Computed values

## Al1 As2 Ga2 Sb1 in P3m1, #156
r2SCAN+rVV10 results
volume: 24.6 Å^3/atom

## ZrTiPd2Si4 in Pm, -2% biaxial strain in the (100) plane
PBEsol results
volume: 15.2 Å^3/atom

## NaLiTa2O6 in R3, -1.5% uniaxial strain along [11-20]
PBE results
volume: 11.6 Å^3/atom

## PdNiSi (palladium nickel silicide) in P-62m, #189
LDA results
volume: 12.0 Å^3/atom

## α-GeTe in R3m, +0.8% biaxial strain in the (0001) plane
PET-MAD-S 1.6 (machine-learned potential) results
volume: 28.0 Å^3/atom
experimental value: unstrained GeTe (Fm-3m): volume 26.81 Å³/atom (diffraction)

## EuB6 (europium boride) in Pm-3m, #221
PET-OMat-S (machine-learned potential) results
volume: 10.3 Å^3/atom
experimental value: volume 10.51 Å³/atom (diffraction)

## Br1 Cl1 Cs2 in P4/mmm, #123, -3% biaxial strain in the (001) plane
r2SCAN results
volume: 36.5 Å^3/atom

## La2 O7 Si2 in P21/m, #11, +1.5% biaxial strain in the (001) plane
PBEsol results
volume: 14.9 Å^3/atom
experimental value: unstrained La2 O7 Si2 (P-1): volume 13.17 Å³/atom (diffraction)

## CuAlAsCl in R3m
PET-OMat-S (machine-learned potential) results
volume: 22.4 Å^3/atom

## Sc4In3N7 (scandium indium nitride) in R-3m, #166, R-3m order with 14% unlike pairs
PBE results
volume: 12.2 Å^3/atom

## Mg2PbZn3Te6 in P3m1
PET-MAD-S 1.6 (machine-learned potential) results
volume: 32.8 Å^3/atom

## Mo3ReS8 (molybdenum rhenium sulfide) in Pmm2, #25, -1.6% biaxial strain in the (010) plane
r2SCAN+D3(BJ) results
volume: 17.4 Å^3/atom

## wurtzite AlSb in P63mc, #186
revPBE results
volume: 30.9 Å^3/atom
experimental value: AlSb (F-43m): volume 28.86 Å³/atom (diffraction)

## C4 Hf1 Si3 in P3m1, #156, at 15 GPa
PET-OMAD-S (machine-learned potential) results
volume: 10.9 Å^3/atom

## W2MoSi6 (tungsten molybdenum silicide) in C222, #21, +1.5% biaxial strain in the (001) plane
PBEsol results
volume: 13.6 Å^3/atom

## Ge1 N8 Si4 Zr1 in I-4, #82
PBE results
volume: 11.0 Å^3/atom

## NaLiSc2Te4 (sodium lithium scandium telluride) in P4/mmm, #123
AM05 results
volume: 25.7 Å^3/atom

## Fe6PtGe (iron platinum germanide) in P4/mmm, #123, -1.6% uniaxial strain along [001]
SevenNet-l3i5 (machine-learned potential) results
remark: doubtful: it relaxed to a cell whose proportions differ from the given one's by over 8%
volume: 12.8 Å^3/atom

## Mg2ZnCu3 in R-3m
LDA results
volume: 13.7 Å^3/atom

## quartz (SiO2) in P3121, #152
non-SCC DFTB (tight binding) results
volume: 12.3 Å^3/atom
experimental value: volume 13.03 Å³/atom (diffraction)

## B2 N1 P1 in Ima2, #46
PET-MAD-S 1.6 (machine-learned potential) results
volume: 8.9 Å^3/atom

## rutile SnO2 in P42/mnm, +1.6% biaxial strain in the (001) plane
rigid-ion Morse (force field) results
volume: 12.2 Å^3/atom
experimental value: unstrained SnO2 (P42/mnm): volume 11.92 Å³/atom (diffraction)

## Y6AuCd in Pm-3, at 6 GPa
PBE results
volume: 25.3 Å^3/atom

## Se1 Te5 Zn6 in P-3m1, #164
PET-MAD-S 1.6 (machine-learned potential) results
volume: 22.7 Å^3/atom